Calculated properties

- SnMgO2 in P4mm: mBJ calculated direct gap Eg,dir 3.080 eV
- MgZnO2 in Cm: WC calculated direct gap Eg,dir 2.010 eV [observed: MgZnO2 (alloy, P63mc): band gap = 4.5 eV (film)]
- GeBi3SbS7 in P3m1: HSE03 (remark: doubtful: the step to a band edge, which was taken from another method's bands, may not hold here) calculated direct gap Eg,dir 0.893 eV
- Ga4P3As in Cm: HSE06@PBE calculated direct gap Eg,dir 2.198 eV
- SiGe in P-6m2: GFN1-xTB (tight binding) (remark: doubtful: the gap is so narrow that the bands may be crossed or inverted) calculated direct gap Eg,dir 0.435 eV
- Zr2S3Se in P3m1: HSE06@PBE calculated direct gap Eg,dir 2.096 eV
- AlBN2 in P3m1, biaxially strained by -2.4% in the (0001) plane: HSE06 calculated direct gap Eg,dir 6.473 eV
- LuNbP2I2 in Pm, biaxially strained by +1.5% in the (100) plane: LDA calculated direct gap Eg,dir 1.135 eV
- ScAlN2 in C2/m: LAK calculated direct gap Eg,dir 1.888 eV
- stishovite (SiO2) in P42/mnm: PBEsol calculated direct gap Eg,dir 5.354 eV [observed: optical gap = 8.75 eV (single crystal, 290 K, optical absorption threshold)]
- InScN2 in P3m1: PBE0 calculated direct gap Eg,dir 3.127 eV
- cubic ZrO2 in Fm-3m, at 5 GPa: GW (G₀W₀@LDA) calculated direct gap Eg,dir 5.313 eV [observed: ZrO2 (monoclinic, P21/c) at ambient pressure: smallest direct gap = 5.3 eV (electron energy loss spectroscopy)]